Formula, Space group, observed, Theory, Remark, Result
CuAuF5, P-1, -, DFT-r2SCAN, -, largest atomic moment 0.75 μB; magnetisation 0.00 T
Sr3CoO5, "I4/mcm, no. 140", -, r2SCAN+U, -, largest atomic moment 2.94 μB; magnetisation 0.00 T; lead of parallel spins over the best other order -4 meV per magnetic atom
Rb2FeVO5, P212121, -, DFT-r2SCAN, -, largest atomic moment 3.50 μB; magnetisation 0.00 T; lead of parallel spins over the best other order -307 meV per magnetic atom
CuMn2O4, "C2/m, no. 12", -, DFT-r2SCAN, the magnetic order is undecided, largest atomic moment 3.24 μB; magnetisation 0.00 T; size of the spin polarisation at Fermi level 81 %
Ba2Eu2Bi2O, I4/mmm, -, r2SCAN+rVV10, the magnetic order is undecided, largest atomic moment 6.69 μB; magnetisation 0.72 T; size of the spin polarisation at Fermi level 68 %; lead of parallel spins over the best other order 0.0 meV per magnetic atom
La2CdMnO6, "P21/c, no. 14", -, DFT-PBE, -, largest atomic moment 2.43 μB; magnetisation 0.00 T; lead of parallel spins over the best other order 0.0 meV per magnetic atom
KLa2FeO4, "P-6m2, no. 187", -, r2SCAN+U, -, largest atomic moment 2.73 μB; magnetisation 0.00 T; lead of parallel spins over the best other order -12 meV per magnetic atom
Li2TiVO4, Imma, -, r2SCAN+U, the magnetic order is undecided, largest atomic moment 1.93 μB; magnetisation 0.00 T; lead of parallel spins over the best other order -50 meV per magnetic atom
CaIrO3, Cmcm, "saturation moment per atom = 0.008 μB (polycrystal, 5 K, SQUID magnetometry)", DFT-PBE, -, largest atomic moment 0.27 μB; magnetisation 0.00 T; size of the spin polarisation at Fermi level 0.0 %; lead of parallel spins over the best other order -1 meV per magnetic atom
SrCrO2, "Amm2, no. 38", -, r2SCAN+U, -, largest atomic moment 2.85 μB; magnetisation 0.00 T; lead of parallel spins over the best other order -243 meV per magnetic atom
TaMoO4, "C2/m, no. 12", -, DFT-r2SCAN, -, largest atomic moment 1.04 μB; magnetisation 0.00 T; lead of parallel spins over the best other order -171 meV per magnetic atom
WNiIr2, Cmcm, -, DFT-r2SCAN, -, largest atomic moment 0.44 μB; magnetisation 0.16 T; size of the spin polarisation at Fermi level 27 %; lead of parallel spins over the best other order 10 meV per magnetic atom
γII-Li2FeSiO4, -, -, r2SCAN+U, -, largest atomic moment 3.33 μB; magnetisation 0.00 T; lead of parallel spins over the best other order -7 meV per magnetic atom
double perovskite Cs2NaFeCl6, "Fm-3m, no. 225", "ordered moment = 3.4 μB (for Fe, 1.5 K, neutron powder diffraction)", r2SCAN+rVV10, -, largest atomic moment 4.00 μB; magnetisation 0.00 T; lead of parallel spins over the best other order -7 meV per magnetic atom
YFeO3, P63/mmc, "YFeO3 (orthoferrite, Pnma): saturation magnetisation = 0.0106 T (weak net moment of canted antiferromagnet)", r2SCAN+U, -, largest atomic moment 3.87 μB; magnetisation 0.00 T; lead of parallel spins over the best other order -147 meV per magnetic atom
ScOsC2, "Cmcm, no. 63", -, DFT-r2SCAN, -, largest atomic moment 0.18 μB; magnetisation 0.07 T; size of the spin polarisation at Fermi level 3 %; lead of parallel spins over the best other order 0.0 meV per magnetic atom
Rb7Fe2F11, "C2/m, no. 12", -, r2SCAN+U, -, largest atomic moment 3.45 μB; magnetisation 0.00 T; lead of parallel spins over the best other order -41 meV per magnetic atom
BaMnBeAs2, "P4/nmm, no. 129", -, r2SCAN+rVV10, -, largest atomic moment 3.80 μB; magnetisation 0.00 T; lead of parallel spins over the best other order -504 meV per magnetic atom
LiMn2F6, "Pc, no. 7", -, PBE+U, -, largest atomic moment 4.15 μB; magnetisation 0.94 T; lead of parallel spins over the best other order 3 meV per magnetic atom
Zr3Pb, Pm-3n, -, DFT-r2SCAN, -, largest atomic moment 0.18 μB; magnetisation 0.13 T; size of the spin polarisation at Fermi level 25 %; lead of parallel spins over the best other order 9 meV per magnetic atom
TiFeCoSb, F-43m, -, DFT-r2SCAN, -, largest atomic moment 1.51 μB; magnetisation 0.42 T; size of the spin polarisation at Fermi level 99 %; lead of parallel spins over the best other order 95 meV per magnetic atom
KNiFeF6, F-43m, -, r2SCAN+U, -, largest atomic moment 4.07 μB; magnetisation 0.29 T; lead of parallel spins over the best other order -104 meV per magnetic atom
Mn5NiGa3, C2/m, -, DFT-PBE, -, largest atomic moment 2.88 μB; magnetisation 1.05 T; size of the spin polarisation at Fermi level 30 %; lead of parallel spins over the best other order -38 meV per magnetic atom
LuMnMo2ReO12, "R3, no. 146", -, r2SCAN+U, -, largest atomic moment 4.03 μB; magnetisation 0.00 T; lead of parallel spins over the best other order -5 meV per magnetic atom